Computed values

Q: What does DFT (r2SCAN) give for the titanium iron germanide Ti2Fe3Ge (space group P6_3/mmc)?
A: The max. atomic moment is 2.27 Bohr magnetons, the saturation magnetisation μ_0M_s is 0.60 T and the magnitude of the spin polarization at the Fermi level is 34 %.

Q: What does DFT (r2SCAN) give for Cu_{i} in columbite-type V2MgO6?
A: The ΔV on adding one Cu atom is 36.1 Å³ and the change in total magnetization of the cell upon insertion of one Cu atom is 1 Bohr magnetons.

Q: What does hybrid DFT (HSE06) give for the yttrium zirconium oxide Y3ZrO6 (space group R-3)?
A: The theoretical electronic band gap is 0.45 eV.

Task: estimate the r²SCAN+rVV10 result for AlAsO4 (space group I-4).
Answer: atomic volume 15.7 Å^3/atom
In experiments on it, the volume is 13.29 Å³/atom (diffraction).